Simulation summary

1. wurtzite gallium nitride (P6_3mc, hexagonal), +2.4% (11-20) biaxial strain: PBEsol (remark: without LO-TO splitting) highest phonon wavenumber at q = 0 (without LO–TO splitting) 640 cm^-1 [observed: unstrained GaN (P63mc): highest zone-centre phonon 692 cm⁻¹ (300 K, inelastic x-ray scattering)]
2. rhombohedral GaInNSb (R3m, rhombohedral): PET-OMat-S (machine-learned potential) (remark: without LO-TO splitting) highest phonon wavenumber at q = 0 (without LO–TO splitting) 505 cm^-1
3. tetragonal RuSnSr2O6 (I4/m, tetragonal): MACE-MPA-0 (machine-learned potential) (remark: without LO-TO splitting) highest phonon wavenumber at q = 0 (without LO–TO splitting) 681 cm^-1
4. rhombohedral Sn2HgCaLi4 (R-3m, rhombohedral): MACE-MPA-0 (machine-learned potential) (remark: without LO-TO splitting) highest phonon wavenumber at q = 0 (without LO–TO splitting) 318 cm^-1
5. Al5NP4 (Imm2): PBE (remark: without LO-TO splitting) highest phonon wavenumber at q = 0 (without LO–TO splitting) 634 cm^-1
6. rhombohedral MnCuTe2 (R-3m, rhombohedral): SevenNet-0 (machine-learned potential) (remark: without LO-TO splitting) highest phonon wavenumber at q = 0 (without LO–TO splitting) 170 cm^-1
7. hexagonal VCsBr3 (P6_3/mmc, hexagonal): PBEsol (remark: not the ground state; without LO-TO splitting) highest phonon wavenumber at q = 0 (without LO–TO splitting) 288 cm^-1
8. NbSe2 (niobium diselenide), sheet, in-plane εxx = εyy = +2.4%: PBE (remark: without LO-TO splitting) highest phonon wavenumber at q = 0 (without LO–TO splitting) 266 cm^-1
9. willemite-II silicon nitride: LDA (remark: without LO-TO splitting) highest phonon wavenumber at q = 0 (without LO–TO splitting) 941 cm^-1 [observed: Si3N4 (beta, P63/m): highest zone-centre phonon 1045 cm⁻¹ (ceramic, 300 K, micro-Raman)]
10. Pb2GeSn (R3m): PBE (remark: without LO-TO splitting) highest phonon wavenumber at q = 0 (without LO–TO splitting) 191 cm^-1
11. trigonal ordered In0.5Ga0.5As (P3m1, trigonal), in the InGaSb2 lattice: PBEsol+D3(BJ) (remark: without LO-TO splitting) highest phonon wavenumber at q = 0 (without LO–TO splitting) 194 cm^-1
12. cubic perovskite PZO: PBE (remark: without LO-TO splitting) highest phonon wavenumber at q = 0 (without LO–TO splitting) 520 cm^-1
13. zinc-blende ZnSe: rSCAN (remark: doubtful; without LO-TO splitting) highest phonon wavenumber at q = 0 (without LO–TO splitting) 208 cm^-1 [observed: highest zone-centre phonon 205 cm⁻¹ (zinc blende, powder, 300 K, Raman scattering)]
14. cubic Ti3TaC4 (P-43m, cubic): GFN1-xTB (tight binding) (remark: without LO-TO splitting) highest phonon wavenumber at q = 0 (without LO–TO splitting) 715 cm^-1
15. trigonal Ga2BaH2 (P-3m1, trigonal), uniaxial strain ε = +1.5% along [0001]: r2SCAN (remark: without LO-TO splitting) highest phonon wavenumber at q = 0 (without LO–TO splitting) 1474 cm^-1
16. rhombohedral ZnCd4Se4Te (R3m, rhombohedral): PBE (remark: without LO-TO splitting) highest phonon wavenumber at q = 0 (without LO–TO splitting) 210 cm^-1